Computed values

revPBE gives a B2PSb(11-20) slab in P3m1, no. 156 (film thickness 6.9 Å) an ionization potential of 4.7 eV.
LDA predicts that a two-dimensional structure of HfSSe in P3m1, no. 156 (1 ML) has an ionization potential of 5.9 eV.
MACE-MPA-0 (machine-learned potential) predicts that a two-dimensional structure of NbSnS2Se2 in Pm, no. 6 (1 ML) (remark: doubtful: it includes the strain energy of another functional's geometry) has a ΔH_f of -0.6 eV/atom.
PBE gives MnCoFe5Ni in P4/mmm, no. 123 a V/N of 12 Å³/atom.
PBE predicts that the (11-20) surface of CuPt-ordered Ga2AsSb in R3m (8.3 Å film) has an electron affinity (EA) of 3.8 eV.
PBEsol gives a neutral Cr vacancy (V_{Cr}) in NaCrSe2 in R-3m, no. 166 (28-atom host supercell) a mean outward relaxation of the nearest neighbours around the defect of 0.151 Å and a largest atomic shift in the host crystal of 0.162 Å.
PBE gives a two-dimensional structure of CrMn2O6 a lattice constant a of 5.020 Å and a thickness excluding van der Waals radii of 1.909 Å.
PBEsol predicts that a neutral Si vacancy (V_{Si}) (site 1 of 3) in ordered Ge1.5Si1.5N4 in Pm, no. 6 (28-atom host supercell) has a mean outward relaxation of the nearest neighbours around the defect of 0.026 Å and a largest atomic shift in the host crystal of 0.186 Å.
HSE06 predicts that a film with its surfaces parallel to the (001) planes of ZrO2 (zirconia) (roughly 8 Å in thickness, outermost O sites occupied by Se) has a computed min. direct gap of 1.814 eV.
Measurements on bulk InN (P63mc) find a band gap of 0.7 eV (photoluminescence). PBE+D3 predicts that a rocksalt indium nitride(001) slab (film thickness 7.1 Å) has a computed band-gap energy of 0.0 eV.
r2SCAN gives a neutral Pt antisite on the Zr site (Pt_{Zr}) in ZrPtSi in Pnma, no. 62 (relative to the pure elements, supercell of 24 atoms) a formation energy of 2.8 eV.
PBEsol gives a (010) slab of NiSi (nickel monosilicide) in Pmmn, no. 59 (film thickness 16.4 Å) a surface energy σ of 1.9 J m-2.
RPBE predicts that 1T-palladium ditelluride has a DOS within ~0.2 eV of E_F of 0.501 states/eV per atom.
As measured, Mo2C (Pbcn) has a formation enthalpy of -52.3 kJ/mol (orthorhombic, 298 K). PBEsol gives Mo2C in Pbcn a ΔH_f of -0.2 eV/atom.
PBEsol+SOC gives a TaNb2C3(001) slab in I4/mmm, no. 139 (film thickness 13.4 Å) a DOS within ~0.2 eV of E_F of 0.324 states/eV per atom.
r²SCAN+rVV10 predicts that P substituting for Se (P_{Se}) (next to 1 Pt and 2 Ti) in TiPtSe2Te2 in Pm, no. 6 (sublattice concentration 1/8) (remark: doubtful: it includes the strain energy of another functional's geometry) has a substitutional energy of 1.2 eV.
PET-OMat-S+D3(BJ) (machine-learned potential) gives WMoSe4 in C2/m a V/N of 20 Å³/atom.
SevenNet-l3i5 (machine-learned potential) gives the (010) surface of CoPtNiAl3 in Amm2 (4.1 Å film) a surface energy σ of 1.3 J m-2.
PBEsol predicts that Cs2SnI6 (cesium tin(IV) iodide) in Fm-3m, no. 225 has a ΔH_f of -1.1 eV/atom.
r²SCAN+rVV10 gives Zn substituting for Al (site 3 of 5) in GaAl5P3As3 in P3m1 (1 in 20) (remark: doubtful: the moment doesn't fit the electron count, so bands are partly filled on this k-mesh) a total spin magnetic moment of the cell of 0.549 μ_B and a highest spin moment of any atom of 0.063 μ_B.
r2SCAN predicts that ZrTiVN3 in P3m1, no. 156 has a lowest optical phonon frequency at Γ (imaginary shown as negative) of 159.5 cm-1.
PET-MAD-S 1.6 (machine-learned potential) gives orthorhombic tungsten phosphide a ΔH_f of -0.4 eV/atom.
PBE+D3(BJ) predicts that Cl substituting for O (Cl_{O}) (site 2 of 3) in CrO3 (chromium trioxide) in Ama2, no. 40 (sublattice concentration 1/24) has a substitutional energy of 0.7 eV.
PET-MAD-S 1.6 (machine-learned potential) gives a diamond cubic silicon(110) slab (7.7 Å layer with hydrogen surface passivation) a surface energy γ relative to the bulk crystal and gas-phase H2 of 0.239 J m-2.